Computed values

We ran PBE on KMg₂Si₂ (space group I4/mmm) and found that its computed Eg is 0.0 eV.

We ran HSE06 on Ti(TeO₃)₂ (space group P2₁) and found that its computed Eg is 4.1 eV.

We ran HSE06 on RbGeSi₂As₃ (space group Cmc2₁) and found that its computed Eg is 1.6 eV.

Experiment gives SrSb2O6 (P-31m) a band gap of 5.0 eV (powder, optical). We ran G0W0 with spin-orbit coupling on PbSb2O6-type strontium metaantimonate and found that its computed Eg is 5.7 eV.

We ran r²SCAN+rVV10 on RbInSn2Te6 (space group P1) and found that its computed Eg is 1.1 eV.

We ran r2SCAN on Zr₂Fe₃Ni (space group R3̄m) and found that its computed Eg is 0.0 eV.

We ran DD-RSH-CAM with spin-orbit coupling on K4HgAs2 (space group R-3m) and found that its computed Eg is 2.0 eV.

We ran r2SCAN on CuCd2GaTe4 (space group I-42m) and found that its computed Eg is 0.8 eV.

We ran HSE06 on Li₂ZnTiO₄ (space group I4̄2m) and found that its computed Eg is 5.5 eV.

We ran HSE06 with spin-orbit coupling on Rb2LiScSb2 (space group P-4m2) and found that its computed Eg is 1.8 eV.

When MgRh₂Se₄ (space group Fd3̄m) is calculated with HSE06, the computed Eg is 1.6 eV.

When Si2H4O(OH)Cl (space group P1) is calculated with r²SCAN+D4, the computed Eg is 6.5 eV.

We ran HSE06 on BiAu3I6 (space group R3) and found that its computed Eg is 2.6 eV.

Experimentally, FeCrO3 (alloy, R-3c) has a band gap of 1.67 eV (diffuse reflectance at room temperature). We ran r²SCAN+U on FeCrO₃ (space group R3̄) and found that its computed Eg is 1.7 eV.

When CeSnPN (space group R3̄m) is calculated with HSE06, the computed Eg is 0.8 eV.

We ran HSEsol on Cs2LiBiBr6 (space group Fm-3m) and found that its computed Eg is 3.6 eV.

We ran r2SCAN on MgRu₅Sn₄ (space group R3̄m) and found that its computed Eg is 0.0 eV.

We ran r²SCAN+rVV10 on Ba₄HgZnP₄ (space group Cm) and found that its computed Eg is 0.6 eV.

When P3N5 (amorphous) is measured, the optical gap is 5.1 eV (film, approximate value). When gamma-P3N5 (space group Imm2) is calculated with HSE06, the computed Eg is 3.8 eV.

We ran PBE on lithium pertechnetate (LiTcO₄) (space group F4̄3m) and found that its computed Eg is 3.6 eV.

We ran r²SCAN+rVV10 on Cs₂Sn₂Se₅ (space group I4̄2m) and found that its computed Eg is 1.6 eV.

In the lab, Ag3AsS3 (R3c) shows an optical gap of 2.01 eV (with the transitions taken as indirect, at an unstated temperature, from a Tauc plot). When proustite (silver orthothioarsenite) is calculated with HSE06, the computed Eg is 1.8 eV.

When LiZrNF2 (space group R3m) is calculated with HSE06, the computed Eg is 4.8 eV.

We ran GW (G0W0 from r²SCAN) on Sr2NH (space group R-3m) and found that its computed Eg is 3.0 eV.

When hexagonal lithium strontium orthophosphate is calculated with GW (G0W0 from r²SCAN), the computed Eg is 7.5 eV.

We ran r2SCAN on CuSi₂P₃ (space group Cc) (NSP calculation) and found that its computed Eg is 0.5 eV.

When zirconium(III) iodide (ZrI₃) (space group Pmmn) is calculated with HSE06, the computed Eg is 0.8 eV.

We ran PBE on Li₁₄Si₅ (space group R3m) and found that its computed Eg is 0.0 eV.

We ran r2SCAN on NaAlS2 (space group R-3m) and found that its computed Eg is 3.1 eV.

When Cs₂BiInCl₆ (space group C2/m) is calculated with HSEsol, the computed Eg is 2.2 eV.

When Hf₂NSe₂ (space group P3̄m1) is calculated with r²SCAN+rVV10, the computed Eg is 0.0 eV.

We ran r2SCAN on BaPbTi2O6 (space group R3m) and found that its computed Eg is 2.8 eV.